Calculated properties

* cubic N1 Sc3 Tl1 in Pm-3m, cubic: r2SCAN meta-GGA shear modulus μ 88 GPa, Young's modulus 210 GPa
* monoclinic Cd7 Hg24 Mn1 Se32 in Cm, monoclinic: r2SCAN+rVV10 shear modulus μ 12 GPa, Young's modulus 34 GPa
* AcIr2 in Fd-3m: r2SCAN meta-GGA shear modulus μ 61 GPa, Young's modulus 163 GPa
* Pr3CdN in Pm-3m: r2SCAN meta-GGA shear modulus μ 46 GPa, Young's modulus 115 GPa
* Ta4Ni2N in Fd-3m: r2SCAN meta-GGA shear modulus μ 127 GPa, Young's modulus 328 GPa
* rhombohedral ordered SnTe0.875S0.125 in R3m, rhombohedral: r2SCAN+rVV10 shear modulus μ 24 GPa, Young's modulus 59 GPa
* cubic Ir3 Mg3 Si8 in F-43m, cubic: r2SCAN meta-GGA shear modulus μ 61 GPa, Young's modulus 161 GPa
* orthorhombic Nb1 Si1 in Cmcm, orthorhombic: r2SCAN+rVV10 shear modulus μ 109 GPa, Young's modulus 276 GPa
* tetragonal Dy5 Ge2 In1 in I4/mcm, tetragonal: r2SCAN meta-GGA shear modulus μ 43 GPa, Young's modulus 106 GPa
* cubic Cu1 Pd6 Te1 in Fm-3m, cubic: r2SCAN meta-GGA shear modulus μ 28 GPa, Young's modulus 78 GPa
* triclinic As8 Ga31 Sb24 Ti1 in P1, triclinic: r2SCAN+rVV10 shear modulus μ 34 GPa, Young's modulus 86 GPa
* HgBeSe2 in P-4m2: r2SCAN+rVV10 shear modulus μ 25 GPa, Young's modulus 67 GPa
* magnesite (magnesium carbonate): r2SCAN+rVV10 shear modulus μ 74 GPa, Young's modulus 185 GPa [lab value: shear modulus 67.93 GPa (calcite type, 298 K, Hill average from measured single-crystal stiffnesses, ultrasonic pulse), Young's modulus 169.7 GPa (magnesite)]
* fluorite-type CuAl2 in Fm-3m: GGA-PBEsol shear modulus μ 58 GPa, Young's modulus 148 GPa [lab value: CuAl2 (I4/mcm): shear modulus 41.4 GPa (4.2 K, ultrasonic pulse-echo); CuAl2 (body-centred tetragonal, I4/mcm): Young's modulus 105 GPa]
* Ba2Ca(BO3)2 in C2/m: r2SCAN meta-GGA shear modulus μ 38 GPa, Young's modulus 99 GPa
* Ta3AlB8 in P6/mmm: r2SCAN meta-GGA shear modulus μ 171 GPa, Young's modulus 429 GPa
* tetragonal Nb7 Ti1 in I4/mmm, tetragonal: r2SCAN meta-GGA shear modulus μ 19 GPa, Young's modulus 56 GPa
* W5MnB18 in P3m1: r2SCAN meta-GGA shear modulus μ 229 GPa, Young's modulus 538 GPa
* orthorhombic calcium metaplumbate: r2SCAN meta-GGA shear modulus μ 58 GPa, Young's modulus 151 GPa
* aragonite calcium carbonate in Pnma, orthorhombic: r2SCAN+rVV10 shear modulus μ 41 GPa, Young's modulus 105 GPa [lab value: shear modulus 35.8 GPa (at room temperature, by Brillouin spectroscopy, on a natural single crystal), Young's modulus 92.6 GPa (aragonite)]
* NiV2O6 in C2/c: r2SCAN+U shear modulus μ 36 GPa, Young's modulus 92 GPa
* InZr3N2 in P63/mmc: r2SCAN+rVV10 shear modulus μ 106 GPa, Young's modulus 264 GPa
* Hf2TiN in C2221: r2SCAN meta-GGA shear modulus μ 76 GPa, Young's modulus 198 GPa
* orthorhombic Co1 Ga1 Y1 in Pnma, orthorhombic: GGA-PBEsol shear modulus μ 47 GPa, Young's modulus 123 GPa
* orthorhombic Sc2 Sr1 Te4 in Pnma, orthorhombic: r2SCAN+rVV10 shear modulus μ 26 GPa, Young's modulus 67 GPa
* monoclinic In1 Pt1 in C2/m, monoclinic: r2SCAN meta-GGA shear modulus μ 49 GPa, Young's modulus 131 GPa
* trigonal O3 Sr2 V1 in P-3m1, trigonal: r2SCAN+U shear modulus μ 73 GPa, Young's modulus 181 GPa
* BaC2O2N4·3H2O in P21/c: r2SCAN+rVV10 shear modulus μ 12 GPa, Young's modulus 32 GPa
* Nb4NiSi in P4/mcc: r2SCAN meta-GGA shear modulus μ 111 GPa, Young's modulus 280 GPa
* cubic Gd3 Ni6 Sn2 in Im-3m, cubic: r2SCAN meta-GGA shear modulus μ 43 GPa, Young's modulus 114 GPa
* zinc-blende AlAs in F-43m: r2SCAN+rVV10 shear modulus μ 45 GPa, Young's modulus 112 GPa [lab value: shear modulus 42.4 GPa, Young's modulus 116 GPa]
* ScZrPb in P4/nmm: r2SCAN meta-GGA shear modulus μ 35 GPa, Young's modulus 92 GPa